r2SCAN predicts that InYSr [P4/nmm, tetragonal] has a field gradient Vzz (In) of 9.20 ×10²¹ V/m², a field gradient's asymmetry (In) of 0.00, a quadrupole coupling size (In) of 172 MHz and a highest NQR line (In) of 28.6 MHz.
r²SCAN+U predicts that CoMg3O4 [Cmmm, orthorhombic] has a distance to the next valence band of its spin of 0.00 eV.
r²SCAN+rVV10 predicts that ZnSr2P2 [Cmc2_1, orthorhombic] has a mean Bader charge (Sr) of 1.41 e, a mean Bader charge (Zn) of 0.43 e and a mean Bader charge (P) of -1.63 e.
r2SCAN predicts that ZnSc2As [Amm2, orthorhombic] has a permittivity at 633 nm (ε1) of 5.8 and a permittivity at 633 nm (ε2) of 8.6.
r2SCAN gives InSc2Ge2 [P4/mbm, tetragonal] a volume of 20 Å³ per atom.
r²SCAN+U gives RuSnCrO6 [P4_2nm, tetragonal] a field gradient Vzz (Ru) of 4.78 ×10²¹ V/m², a field gradient's asymmetry (Ru) of 0.61, a quadrupole coupling size (Ru) of 53.1 MHz and a highest NQR line (Ru) of 15.0 MHz.
r2SCAN predicts that Ga4Pt2Ba3 [C2/m, monoclinic] has a permittivity at 633 nm (ε1) of -3.7 and a permittivity at 633 nm (ε2) of 14.
r2SCAN gives the 99Ru Mössbauer spectrum of RuP4 [C2/c] a mean isomer shift against Ru metal of -0.27 mm/s.
r2SCAN predicts that Co2Fe5 [C2/m, monoclinic] has a bulk modulus of 192 GPa.
r2SCAN predicts that AgFe4Hf [F-43m, cubic] has a nearest neighbours (Fe–Fe) of 2.44 Å, a nearest neighbours (Fe–Ag) of 2.89 Å and a nearest neighbours (Hf–Fe) of 2.89 Å.
r2SCAN gives AgZr3 [Imm2, orthorhombic] a calculated band gap of 0.0 eV.
r2SCAN predicts that Sc4AgAu2Zn [R-3m] has a unscreened plasma energy of free electrons of 4.27 eV, a least unscreened plasma energy over polarisations of 4.10 eV, a lowest plasmon of 12.21 eV, a plasmonic quality −ε1/ε2 at 633 nm of 0.13, a sunlight absorbed by an opaque piece of 45 % and a daylight through a 10 nm film of 49 %.
r2SCAN gives MoNb2Ti3B4 [Amm2, orthorhombic] a mean interband ε2 from 800 to 2500 nm of 31.
r2SCAN predicts that Sr2ScIr4Ge3 [P-4m2] has a mean interband ε2 from 800 to 2500 nm of 25.
HSE06 predicts that MnSr2Cl6 [P2_1/c, monoclinic] has a calculated band gap of 5.2 eV.
r2SCAN predicts that Cr4GaCoS8 [F-43m, cubic] has a gap slope with pressure of 6.7 meV/GPa, a calculated gap slope with log volume of -0.64 eV, a calculated least direct gap slope with log volume of -0.70 eV, a log moment slope with log volume of 0.49 and a hydrostatic bulk modulus of 95.1 GPa.
r2SCAN gives Re8Sc5Si12 [Amm2, orthorhombic] a states at the Fermi level per eV per atom of its element (Sc 3d) of 0.26, a states at the Fermi level per eV per atom of its element (Re 5d) of 0.37 and a states at the Fermi level per eV per atom of its element (Si 3p) of 0.068.
r2SCAN gives Pd4Co3 [C2/m, monoclinic] an elastic constant (C46) of 7.5 GPa.
r2SCAN gives dolomite-type BaTi(BO3)2 [R-3] a volume of 12 Å³ per atom. When BaTi(BO3)2 (R-3) is measured, the volume is 11.92 Å³/atom (diffraction).
r2SCAN predicts that Y2B5 [P2_1/c, monoclinic] has an absorption of a small sphere in water (400 to 700 nm) of 17 μm²/μm³ and an absorption of a small sphere in water (700 to 1350 nm) of 7.5 μm²/μm³.
r2SCAN predicts that Zr5Mg2O12 [P-1, triclinic] has an energy above hull of 44 meV/atom, a cohesive energy of 7.01 eV/atom and a density of 5.20 g/cm³.
r2SCAN predicts that AuNi4Sc5 [P4/mmm, tetragonal] has a formation energy of -0.5 eV per atom.
r2SCAN predicts that AcIrF7 [P21] has a magnetisation of 0.077 T.
r2SCAN gives Ga5Ag3Ba2 [Ibam, orthorhombic] a mean Bader charge (Ba) of 1.25 e, a mean Bader charge (Ag) of -0.55 e and a mean Bader charge (Ga) of -0.17 e.
r²SCAN+rVV10 gives CoHf6Br15 [Im-3m] an electron density of states mass of 2.9 m_e, an effective density of conduction states at 300 K of 1.2e+20 per cm³, a distance to the next conduction band of 0.00 eV, a hole mass of 0.98 m_e, a hole density of states mass of 1.9 m_e and an effective density of valence states at 300 K of 6.5e+19 per cm³.
r2SCAN gives Np3YBa4O12 [C2/m, monoclinic] a formation energy of -3.4 eV per atom.
r2SCAN gives Bi2BaO6 [P-31m, trigonal] a bulk modulus of 77 GPa.
r²SCAN+rVV10 shifted to the HSE06 gap gives AgSr2BaCl8 [P-1, triclinic] a refractive index at 589 nm (at 48° from b) of 1.76, a refractive index at 589 nm (at 36° from c) of 2.12 and a refractive index at 589 nm (at 46° from b) of 2.34.
r2SCAN predicts that Au2CuMg8 [Immm, orthorhombic] has a formation energy of -0.3 eV per atom.
r²SCAN+U predicts that Mn3Sr5O12F [P6_3/m, hexagonal] has an electrons per atom (filled shells, Mn 3d) of 4.8, a band centre from the valence band top (filled shells, Mn 3d) of -4.38 eV, an electrons per atom (filled shells, O 2p) of 5.0, a band centre from the valence band top (filled shells, O 2p) of -2.94 eV, an electrons per atom (filled shells, F 2p) of 5.8 and a band centre from the valence band top (filled shells, F 2p) of -3.61 eV.
r2SCAN gives Ni5AuZn6 [Cmmm] a nearest neighbours (Ni–Zn) of 2.47 Å and a nearest neighbours (Au–Zn) of 2.63 Å.
r²SCAN+rVV10 gives K3SbS4 [I-43m, cubic] an energy above hull of 6 meV/atom, a cohesive energy of 3.31 eV/atom, a density of 2.72 g/cm³ and a formation energy with spin-orbit coupling of -1.071 eV/atom.